Simulation summary

1. Zr5TaRu8Ga2 [P2/m]: PBEsol ΔEf -0.61 eV atom⁻¹
2. Sn2TaS4Se2 [C2/m, No. 12], free-standing 2D crystal, 1-layer-thick film: r2SCAN+D3(BJ)-ATM work function 5.43 eV
3. CrPd4 [I4/m], (110) surface, 8.6 Å film: HISS (remark: not the ground state; doubtful: it includes the strain energy of another functional's geometry) surface formation energy 1.55 J/m²
4. PtCoSe4 [P2/m, No. 10], free-standing 2D crystal, 2 layers thick: HSE06 computed band gap Eg 0.00 eV
5. barium zincate [P3121, No. 152]: PBEsol elastic modulus C33 130.6 GPa, elastic modulus C44 39.94 GPa, VRH Poisson's ratio 0.336, longitudinal wave velocity of the polycrystalline aggregate 4.848 km s⁻¹, polycrystalline shear wave velocity 2.413 km s⁻¹, Debye temperature derived from elastic moduli 316.9 K
6. IrTi3(110) [Fm-3m, No. 225], 6.6 Å slab: r2SCAN+SOC surface formation energy 2.13 J/m²
7. YHBrI [P63mc, No. 186]: mTASK average electron effective mass 1.56 m0
8. ordered MgSe0.5Te0.5 [P3m1, No. 156]: LDA computed band gap Eg 1.47 eV
9. L12 Fe3Ni [Pm-3m]: r2SCAN (remark: doubtful) V/N 11.6 A^3/atom
10. Zn3Cd5S7Te [Cm, No. 8], neutral cadmium monovacancy (site 2 of 3), 32-atom simulation cell: r2SCAN mean radial shift ⟨Δr⟩ of the defect's first neighbours (negative if inward) -0.178 Å, maximum host-atom displacement 0.501 Å
11. Zn2IrTa(100) [I-4m2, No. 119], 4.2 Å slab: vdW-DF-C09 work function 3.59 eV
12. In5Ni6Mg [C2/m, No. 12]: SevenNet-l3i5 (machine-learned potential) V/N 15.3 A^3/atom
13. Sc2Fe3Ir [R-3m], neutral Sc-on-Ir antisite, 24-atom cell, from the pure elements: PET-OMat-S (machine-learned potential) ΔEf 2.76 eV
14. orthorhombic antiperovskite Sr3SiO, phosphorus atom occupying an oxygen lattice site, with 12.5% phosphorus: r2SCAN a-axis length 7.265 Å, cell length b 10.24 Å, unit-cell edge length c 7.217 Å, average bond length at the dopant site (6 nearest neighbors) 2.804 Å, volume change per atom 4.585 %
15. Ca4Mg [I4/m], (110) surface, 13.6 Å film: r2SCAN work function 2.86 eV
16. HgCd4Se2Te3 [R3m, No. 160]: Stillinger-Weber (force field) (remark: without LO-TO splitting) highest Γ-point phonon frequency 239 cm⁻¹
17. AgNi2Si, (110) surface slab, roughly 8 angstroms thick, using the ordered phase's crystallographic axes, outermost silver atoms replaced by gold: PBEsol average nearest-neighbor distance ⟨dNN⟩ 2.397 Å, geometric thickness (center to center of the outermost atoms) 5.968 Å, substituent–host NN distance in the slab 2.727 Å
18. Al2CaSe4(100) [I422, No. 97], 11.2 Å slab: SCAN (remark: doubtful: it includes the strain energy of another functional's geometry) surface formation energy 0.21 J/m²
19. Sr2AuN [P21/m], (010) surface, 7.8 Å film: HSE06 (remark: doubtful: the gap is so narrow that the bands may be crossed or inverted) computed band gap Eg 0.04 eV
20. Fe2MnF8(101) [I-42m, No. 121], 8.7 Å slab: HSE06 (remark: not the ground state) electron affinity (EA) 6.43 eV
21. CdCa2I6 [P-31m, No. 162]: LDA hole effective mass (harmonic mean over directions) 0.793 m0
22. Zn2CaP2 [P-3m1, No. 164]: r2SCAN a-axis length 4.012 Å, unit-cell edge length c 6.819 Å, density ρ 4.066 g/cc, average nearest-neighbor distance ⟨dNN⟩ 2.524 Å, shortest interatomic distance 2.421 Å [expt.: a = 4.038, c = 6.836 Å (trigonal P-3m1 Zintl phase, powder X-ray diffraction refinement)]
23. Au3Mn, (0001) surface slab, approximately 9 Å thick, with Pt on the outermost Au sites: r2SCAN net magnetization 1.16 μ_B/atom
24. NaLiO2 [P63/mmc], (11-20) surface, 4.9 Å film: r2SCAN+D4 surface formation energy 0.94 J/m²
25. Ta3NbV2C6 [P4mm], neutral C vacancy (next to 1 Nb and 5 Ta), 48-atom cell, from the pure elements: HSE06 (remark: doubtful: it includes the strain energy of another functional's geometry) ΔEf 0.47 eV
26. Ir4PdTi11 [C2, No. 5], middle pair: PBEsol DOS within ~0.4 eV of EF 1.106 states/eV per atom, pair interaction energy (negative = attractive) 0.156 eV
27. Cu2Pt2Co [R3m, No. 160]: PBEsol bulk elastic modulus 225 GPa
28. Cd2AlGa6Pd6 [R-3, No. 148]: optPBE-vdW ΔEf -0.46 eV atom⁻¹
29. Ga2In4PAs5 [P1, No. 1], neutral indium monovacancy (site 2 of 4), 36-site supercell, all Δμ = 0 relative to the elemental phases: GAM (remark: doubtful: it includes the strain energy of another functional's geometry) ΔEf 2.70 eV
30. Al4GaP2Sb3(010) [Cm, No. 8], 4.2 Å slab: rev-vdW-DF2 E_vac − E_VBM 5.43 eV
31. TiIr2Ga [I4/mmm], (100) surface, 6.1 Å film: HSE06 DOS within ~0.2 eV of EF 0.634 states/eV per atom
32. PdGdSb(10-10) [P63mc, No. 186], 15.8 Å slab: PBEsol surface formation energy 1.36 J/m²